## PdNi in I41/amd
PET-OMat-S (machine-learned potential) results
mean atomic volume: 13.2 Å³/atom

## delafossite silver indium oxide
PBEsol results
remark: doubtful: the gap is so narrow that the bands may be inverted
hole conductivity effective mass (directional harmonic mean): 0.743 m_e

## GaAl2As2Sb in I-4m2
LDA results
wavenumber of the lowest-lying optical phonon at the Brillouin zone centre (negative if imaginary): 65.30 1/cm

## hcp cadmium, external pressure of 4 GPa
PBEsol results
remark: doubtful: the cell's symmetry or starting geometry may have kept it from a lower structure
bulk elastic modulus: 84 GPa
lab value: Cd (hcp, P63/mmc) at ambient pressure: bulk modulus = 46.7 GPa

## hexagonal zinc sulfide
LDA results
theoretical band-gap energy: 2.05 eV
lab value: band gap = 3.91 eV (2H, 2 K, gap at Gamma)

## Zn2MgS3 in I-4m2
PBEsol results
wavenumber of the lowest-lying optical phonon at the Brillouin zone centre (negative if imaginary): 84.64 1/cm
orientation-averaged phonon thermal conductivity at 300 K: 15.34 W/m·K
basal-plane (⊥ c) lattice thermal conductivity at T = 300 K: 17.07 W/m·K
direction-averaged lattice contribution to the thermal conductivity at 300 K with every element isotopically pure: 15.94 W/m·K

## CdMgGe2O6 in R3
SCAN results
remark: doubtful: it includes the strain energy of another functional's geometry
heat of formation: -2.02 eV/atom

## fcc La in Fm-3m
r2SCAN results
mean atomic volume: 36.9 Å³/atom
lab value: volume = 37.03 Å³/atom (diffraction)

## aluminum phosphate in I-4, external pressure of 12 GPa
GW (G₀W₀@PBEsol) results
theoretical Eg (direct): 9.750 eV

## 3C-silicon carbide, ε_biax = +2% in the (110) plane
LDA results
conduction-band effective mass: 0.30 m_e
lab value: unstrained SiC (zincblende, F-43m): electron mass = 0.31 m_e

## fcc silver, ε_biax = -1% in the (001) plane
PW91 results
density of states N(E) averaged over approximately EF ± 0.2 eV: 0.260 states/eV per atom
average Fermi velocity: 14.27 10⁵ m/s
free-carrier plasma energy averaged over all directions: 9.256 eV
ab-plane unscreened plasma frequency: 9.255 eV
c-axis Drude plasma frequency: 9.259 eV
directionally averaged resistivity–mean free path product: 8.336 10⁻¹⁶ Ω m²
lab value: unstrained Ag (Fm-3m): plasma energy = 9.1 eV (Drude model parameter), plasma energy = 9.2 eV (Drude fit with constant interband permittivity), plasma energy = 9.2 eV (optical constants)

## VNbC in P3m1
PBE results
density of states N(E) averaged over approximately EF ± 0.2 eV: 0.603 states/eV per atom
average Fermi velocity: 2.340 10⁵ m/s

## Al2GaBN4 in I-42m, ε_biax = +1.6% in the (100) plane
revTPSS results
mean atomic volume: 9.6 Å³/atom

## RuTiCN in P3m1, at the lattice parameters of TiHfCN
r2SCAN results
ab-plane ρ × λ: 10.51 10⁻¹⁶ Ω m²
(ρλ)_c: 14.99 10⁻¹⁶ Ω m²

## fcc iridium in Fm-3m
PBEsol results
mean free path of electrons at 300 K: 9.127 nm

## beta-strontium cyanamide, ε_biax = +1.6% in the (0001) plane
PBEsol results
lattice parameter a: 4.009 Å
unit-cell edge length c: 14.91 Å
D_calc: 3.064 g/cm^3
mean nearest-neighbor separation: 1.586 Å
smallest first-neighbour distance of strontium: 2.629 Å
first-shell Sr bond distance (max.): 2.629 Å
lab value: unstrained SrCN2 (R-3m): a = 3.973, c = 15.028 Å (293 K, diffraction)